Computed values

rhombohedral aluminium carbide (R-3m, rhombohedral), -1.5% [1-100] uniaxial strain; DD-r2SCANH; computed minimum direct energy gap: 3.122 eV
orthorhombic Be3CdSeTe3 (Amm2, orthorhombic); GGA-PBEsol; m_e*: 0.20 mₑ
IrO2 (Pa-3); SCAN; electronic density of states near the Fermi level (within about 0.4 eV): 0.612 states/eV per atom
rhombohedral HfO3Zn (R-3, rhombohedral); HSE; formation energy: -2.77 eV atom⁻¹
tetragonal N3Ta2Ti2 (I4/mmm, tetragonal); GGA-PBEsol; computed E_gap: 0.00 eV
hexagonal Ag3Ti (P6_3/mmc, hexagonal); EAM (force field); modulus of rigidity (Hill average): 32.19 GPa; Young's modulus (Voigt–Reuss–Hill average): 87.97 GPa; elastic stiffness coefficient c11: 155.6 GPa; elastic stiffness coefficient c12: 96.81 GPa; elastic stiffness coefficient c13: 72.68 GPa; elastic stiffness coefficient c33: 192.9 GPa
monoclinic BaCuScTe3 (P2_1/m, monoclinic); r2SCAN+rVV10; computed E_gap: 0.33 eV
monoclinic BGaTa2 (Cm, monoclinic); HISS; cell volume per atom: 14.7 A^3/atom
tetragonal AlB4N5 (I-4, tetragonal); TM; directionally averaged hole effective mass (harmonic mean): 0.591 mₑ
marcasite-type nickel diselenide; r²SCAN; unit-cell edge length a: 4.891 Å; b: 6.002 Å; c-axis length: 3.651 Å; mass density: 6.712 g/cm3; average nearest-neighbor distance: 2.439 Å [expt.: a = 4.89, b = 5.96, c = 3.67 Å (X-ray powder diffraction, on the paper's own axes), density 6.73 g/cm³ (marcasite, from X-ray cell)]
monoclinic germanium monosulfide (P2_1/m, monoclinic); r2SCAN+rVV10; cell volume per atom: 20.8 A^3/atom [expt.: GeS (Pnma): volume 20.48 Å³/atom (diffraction)]
hexagonal AcCsO2 (P6_3/mmc, hexagonal); GGA-PBEsol; cell volume per atom: 22.1 A^3/atom
monoclinic Ag3As2O8Sc (C2/m, monoclinic), under an applied pressure of 4 GPa; SevenNet-0 (machine-learned potential); cell volume per atom: 13.4 A^3/atom
monoclinic ordered SnS1.25Se0.75 (Pm, monoclinic); HSE06+D3(BJ) (remark: doubtful); m_e*: 0.33 mₑ
rhombohedral ordered Cd0.4Zn0.6S0.6Te0.4 (R3m, rhombohedral); GGA-PBEsol; bulk modulus B: 56 GPa
cubic CuHfRhSn (F-43m, cubic); GGA-PBEsol; electronic density of states near the Fermi level (within about 0.2 eV): 0.307 states/eV per atom; average Fermi velocity: 2.971 10⁵ m/s; modulus of rigidity (Hill average): 26.33 GPa; Young's modulus (Voigt–Reuss–Hill average): 75.12 GPa; elastic stiffness coefficient c11: 174.7 GPa; elastic stiffness coefficient c12: 167.9 GPa